First-principles data

We ran r²SCAN on B2 nickel monoaluminide (Pm-3m, No. 221) and found that its B0 is 178 GPa. Experimentally, it has a bulk modulus of 158 GPa.